How well do first-principles methods describe BiTe (Fm-3m)?

Volume
- experiment: 33.85 Å³/atom (diffraction)
- calculated, RPBE: 35.22 Å³/atom
- calculated, OFR2: 32.71 Å³/atom
- calculated, r2SCAN+rVV10: 33.25 Å³/atom
- calculated, MACE-MPA-0 (machine-learned potential): 34.39 Å³/atom
- calculated, GFN1-xTB (tight binding): 30.56 Å³/atom
- calculated, DFT (PBEsol): 32.63 Å³/atom
- calculated, r2SCAN meta-GGA: 33.83 Å³/atom
- calculated, DFT (PBE): 34.41 Å³/atom
- calculated, DFT-LDA: 32.16 Å³/atom
- calculated, LAK: 36.39 Å³/atom
- calculated, SCAN: 33.15 Å³/atom
- calculated, rev-vdW-DF2: 33.72 Å³/atom
- calculated, r2SCAN+SOC: 34.86 Å³/atom
- calculated, HSE06 hybrid DFT: 33.1 Å³/atom

Lattice constant a
- experiment: 6.47 Å (halite, 298 K)
- calculated, DFT (PBE): 6.505 Å
- calculated, PBE+D3(BJ): 6.407 Å
- calculated, r2SCAN meta-GGA: 6.468 Å
- calculated, DFT (PBEsol): 6.391 Å